First-principles data

GGA-PBE predicts that chalcopyrite-type zinc silicon phosphide has a V/N of 19.3 A^3/atom.
r2SCAN meta-GGA predicts that CaCu3Al4O12 (Im-3) has a V/N of 9.0 A^3/atom.
r2SCAN+rVV10 predicts that hexagonal CsTaS3 (P63/mmc) has a V/N of 27.0 A^3/atom.
GGA-PBE gives Ba2CuO2Br (R-3m) a V/N of 26.6 A^3/atom. In experiments on it, the volume is 25.94 Å³/atom (diffraction).
GGA-PBE predicts that rhombohedral Rb6Pb2EuTe6 (R-3) has a V/N of 50.0 A^3/atom.
r2SCAN meta-GGA predicts that RhPtBi3Te (P21) has a V/N of 24.7 A^3/atom.
GGA-PBE gives monoclinic Cs3KSiS4 (P21) (spin polarisation off) a V/N of 37.1 A^3/atom.
GGA-PBE gives cubic Cu2WO4 (Fd-3m) a V/N of 80.8 A^3/atom. As measured, Cu2WO4 (P1) has a volume of 12.58 Å³/atom (diffraction).
r2SCAN+rVV10 gives orthorhombic PbSO4 (lead sulfate) (Cmcm) a V/N of 14.9 A^3/atom.
r2SCAN meta-GGA predicts that YB2C (R-3m) has a V/N of 11.3 A^3/atom.
r2SCAN+rVV10 predicts that HBO2 (Pc) has a V/N of 6.8 A^3/atom. Experiment gives HBO2 (P21/c) a volume of 8.87 Å³/atom (diffraction).
GGA-PBE predicts that hexagonal TiP (titanium phosphide) (P63/mmc) has a V/N of 15.5 A^3/atom.